Compound, Space group, Case, experimental value, Functional, Remark, Result
monoclinic Hf3S2Se2Te2, "C2/m, #12", "2D form, 1-layer-thick film", -, r2SCAN meta-GGA, doubtful, average DOS within approximately ±0.2 eV of the Fermi level 0.091 states/eV per atom
cubic Li2LaAl, "Fm-3m, #225", "neutral La on the Al site, 32-atom host supercell, chemical potentials taken from the elemental phases", -, PET-OMAD-S (machine-learned potential), -, formation energy 1.1 eV
alpha-GeTe, -, "(11-20) surface, 10.5 Å thick", "GeTe (R3m): electron affinity = 4.2 eV (2e+20 carriers per cm³, from Al-Al2O3-GeTe junction, tunnelling)", HSE06 hybrid DFT, -, E_vac − E_CBM 4.1 eV
Mn2AlB2 MAB phase, Cmmm, "Fe substituting for Mn, 1 in 10", -, r2SCAN meta-GGA, -, average DOS within approximately ±0.4 eV of the Fermi level 0.359 states/eV per atom; spin polarization near the Fermi level 35.33 %; total spin moment per cell 5.722 μ_B; max. atomic spin moment m_s 1.674 μ_B
trigonal Al3PAs2, "P3m1, #156", "(11-20) surface, 10.0 Å thick", -, PBE+D3(BJ), doubtful: it includes the strain energy of another functional's geometry, surface energy γ 1.0 J/m2
double perovskite Ba2YNbO6, -, "neutral Y on the Ba site, 30-atom host supercell, chemical potentials taken from the elemental phases", -, TPSS, doubtful: it includes the strain energy of another functional's geometry, formation energy 2.1 eV
hexagonal LaCl3, P63/m, -, band gap = 7.0 eV, HSE06@PBE, -, calculated largest eigenvalue gap in the neighborhood of the Fermi level 6.594 eV; calculated ε(lowest unoccupied) − ε(highest occupied) 6.594 eV
Li2IrReO6, R-3, "(11-20) surface, 5.1 Å film", -, HSE06@PBE, -, calculated energy band gap 1.6 eV